Calculated properties

Calculations on AlBaPH2 [Pnma, #62] with r2SCAN+rVV10 yield a calculated density of 2.90 g/cm³, an E_compound − E_competing phases of 74 meV/atom and a cohesion energy of 3.52 eV atom⁻¹.

With r2SCAN+U+rVV10, we obtain for MnPoBr6 [P-31c] an average volume per atom of 31.8 Å³ per atom.

With r2SCAN meta-GGA, we obtain for PtNiSr2O6 [C2/m, #12] a total magnetic moment per atom of 0.40 μB per atom.

With r2SCAN meta-GGA, we obtain for ZnSe [Fm-3m] a total magnetic moment per atom of 0.00 μB per atom.

With r2SCAN meta-GGA, we obtain for Ru3Pa3Th4 [P63mc, #186] a modulus of rigidity of 28 GPa and an E-modulus of 75 GPa.

With r2SCAN+rVV10, we obtain for TcLi2I6 [P-31m, #162] a maximum local moment m_max of 2.33 μB, a magnetization of 0.00 T and a lowest energy among non-FM spin configurations, referenced to FM of -16 meV per magnetic atom.

With GGA-PBE, we obtain for Y2C3N6 [C2/m, #12] an E_f of -0.79 eV atom⁻¹.

With r2SCAN+U, we obtain for Ar2BiMoF6 [Fm-3m, #225] an E_f of -2.10 eV atom⁻¹.

With r2SCAN meta-GGA, we obtain for Cs4Rb2Np2O9 [Cmmm] a calculated density of 5.81 g/cm³ and a cohesion energy of 4.67 eV atom⁻¹.

With r2SCAN meta-GGA, we obtain for Na2Ba4W2O11 [Amm2] a calculated E_g of 3.81 eV.

Calculations on VMgNaO4 [Cmcm, #63] with r2SCAN meta-GGA yield a total magnetic moment per atom of 0.00 μB per atom.

With r2SCAN meta-GGA, we obtain for BePt3Zr5 [P63/mcm, #193] an average volume per atom of 18.5 Å³ per atom.

With r2SCAN meta-GGA, we obtain for Pd2EuSb [Fm-3m, #225] an E_f of -0.71 eV atom⁻¹.

With GGA-PBE, we obtain for EuCs3Br3Cl2 [Pc, #7] a maximum local moment m_max of 6.83 μB, a magnetization of 0.17 T and a lowest energy among non-FM spin configurations, referenced to FM of 0.0 meV per magnetic atom.

Calculations on CrMnKTe2 [P42/mmc, #131] (transition: Néel) with PBE+U linear response, Monte Carlo yield an antiferromagnetic ordering temperature T_N from linear-response exchange parameters of 391 K.

Calculations on ZrCo2Zn [Fm-3m] with r2SCAN meta-GGA yield an average volume per atom of 13.9 Å³ per atom.

With GGA-PBE, we obtain for UB4 [Pmmm, #47] a total magnetic moment per atom of 0.00 μB per atom.

Calculations on PdTlBr3 [Pmma, #51] with r2SCAN+rVV10 yield a total magnetic moment per atom of 0.00 μB per atom.

With GGA-PBE, we obtain for TaTiFeO6 [P42nm, #102] a calculated density of 6.30 g/cm³, an E_compound − E_competing phases of 53 meV/atom and a cohesion energy of 6.54 eV atom⁻¹.

With r2SCAN meta-GGA, we obtain for ScRuZn2 [Fm-3m] an E_f of -0.27 eV atom⁻¹.

With an optimally tuned hybrid (PBE-based, with a spin-orbit correction), we obtain for Rb2O [P-6, #174] a calculated E_g^dir − E_g (optimally tuned hybrid) of 0.03 eV.

With r2SCAN meta-GGA, we obtain for W3Sr2K2O12 [C222, #21] a total magnetic moment per atom of 0.00 μB per atom.

With HSE06 hybrid DFT, we obtain for ilmenite-type MgNaCl3 a calculated E_g (direct) of 6.77 eV.

Calculations on FePO4 [P2, #3] with r2SCAN meta-GGA yield a maximum local moment m_max of 3.77 μB, a magnetization of 0.00 T and a lowest energy among non-FM spin configurations, referenced to FM of -28 meV per magnetic atom. Experiment gives FePO4 (Pnma) an ordered moment of 4.15 μB (for Fe, at 2 K, by neutron diffraction, on a powder).